{"compound": "hexagonal perovskite Ta4Ba5O15", "method": "hybrid DFT (HSE06)", "calculated minimum direct energy gap [eV]": 4.58}
{"compound": "tin dichloride difluoride (SnCl2F2)", "space_group": "#139", "method": "hybrid DFT (HSE06)", "calculated minimum direct energy gap [eV]": 3.75}
{"compound": "Mg4ScO4N", "space_group": "I4/mmm", "method": "DFT (r2SCAN)", "calculated minimum direct energy gap [eV]": 1.31}
{"compound": "Ba2NF", "space_group": "#59", "method": "hybrid DFT (HSE06)", "calculated minimum direct energy gap [eV]": 1.40}
{"compound": "BiTl3Se3", "space_group": "#160", "method": "DFT (r2SCAN)", "calculated minimum direct energy gap [eV]": 1.25}
{"compound": "CeBaN2", "space_group": "#194", "method": "hybrid DFT (HSE06)", "calculated minimum direct energy gap [eV]": 1.71}
{"compound": "CdBiAgF6", "space_group": "#174", "method": "hybrid DFT (HSE06)", "calculated minimum direct energy gap [eV]": 5.17}
{"compound": "silver tetrafluoroaurate (AgAuF4)", "space_group": "#12", "method": "DFT (r2SCAN)", "calculated minimum direct energy gap [eV]": 1.54}
{"compound": "Be2PdS3", "space_group": "P-4m2", "method": "DFT (r2SCAN)", "calculated minimum direct energy gap [eV]": 1.56}
{"compound": "Sb3AsO6", "space_group": "#4", "method": "hybrid DFT (HSE06)", "calculated minimum direct energy gap [eV]": 4.26}
{"compound": "NaW2O6F", "space_group": "Imma", "method": "DFT (r2SCAN)", "calculated minimum direct energy gap [eV]": 1.01}
{"compound": "GaRhK2H6", "space_group": "#225", "method": "hybrid DFT (HSE06)", "calculated minimum direct energy gap [eV]": 1.13}
{"compound": "PbGeF6", "space_group": "#166", "method": "DFT (r2SCAN)", "calculated minimum direct energy gap [eV]": 6.50}
{"compound": "YScSe2I2", "space_group": "P21/m", "method": "hybrid DFT (HSE06)", "calculated minimum direct energy gap [eV]": 2.56}
{"compound": "sinoite (disilicon dinitride oxide)", "method": "hybrid DFT (HSE06)", "calculated minimum direct energy gap [eV]": 6.61}
{"compound": "NbHgCsTe4", "space_group": "#82", "method": "hybrid DFT (HSE06)", "calculated minimum direct energy gap [eV]": 1.98}
{"compound": "Ba2K3Sb3", "space_group": "#121", "method": "r2SCAN+rVV10", "calculated minimum direct energy gap [eV]": 0.65}
{"compound": "CuZnP", "space_group": "F-43m", "method": "hybrid DFT (HSE06)", "calculated minimum direct energy gap [eV]": 1.10}
{"compound": "KHgC2N2I", "space_group": "#63", "method": "hybrid DFT (HSE06)", "calculated minimum direct energy gap [eV]": 3.68}
{"compound": "K2AgInP2", "space_group": "Ibam", "method": "hybrid DFT (HSE06)", "calculated minimum direct energy gap [eV]": 2.19}
{"compound": "rubidium chlorate (RbClO3)", "space_group": "#160", "method": "hybrid DFT (HSE06)", "calculated minimum direct energy gap [eV]": 7.16, "calculated density [g/cm³]": 2.99, "energy above the lowest-energy combination of other phases [meV atom⁻¹]": 150, "measured": "density 3.19 g/cm³ (hexagonal)"}
{"compound": "MgSrH2F2", "space_group": "#36", "method": "hybrid DFT (HSE06)", "calculated minimum direct energy gap [eV]": 4.89}
{"compound": "AsTe4I", "space_group": "#156", "method": "hybrid DFT (HSE06)", "calculated minimum direct energy gap [eV]": 0.94}
{"compound": "Li4NH", "space_group": "P3m1", "method": "hybrid DFT (HSE06)", "calculated minimum direct energy gap [eV]": 1.29}
{"compound": "rock-salt MgSe", "space_group": "Fm-3m", "method": "DFT-PBEsol", "calculated minimum direct energy gap [eV]": 2.50, "measured": "MgSe (zinc blende, F-43m): band gap 4.05 eV (300 K)"}
{"compound": "sulvanite (VCu3S4)", "method": "hybrid DFT (HSE06)", "calculated minimum direct energy gap [eV]": 2.38}
{"compound": "Na2ZnS2", "space_group": "Ibam", "method": "HSE06+D3", "calculated minimum direct energy gap [eV]": 3.76, "calculated density [g/cm³]": 2.96, "energy above the lowest-energy combination of other phases [meV atom⁻¹]": 21}
{"compound": "Cs2Te2", "space_group": "#55", "method": "hybrid DFT (HSE06)", "calculated minimum direct energy gap [eV]": 1.92}
{"compound": "silver aluminum telluride (AgAlTe2)", "space_group": "#115", "method": "hybrid DFT (HSE06)", "calculated minimum direct energy gap [eV]": 1.48, "measured": "AgAlTe2 (I-42d): band gap 2.35 eV"}
{"compound": "Ga2PbBr4", "space_group": "#65", "method": "r2SCAN+rVV10", "calculated minimum direct energy gap [eV]": 1.51}
{"compound": "cesium auride (CsAu)", "space_group": "#189", "method": "r2SCAN+rVV10", "calculated minimum direct energy gap [eV]": 1.47}
{"compound": "Ca2PdBr6", "space_group": "C2/m", "method": "hybrid DFT (HSE06)", "calculated minimum direct energy gap [eV]": 1.97}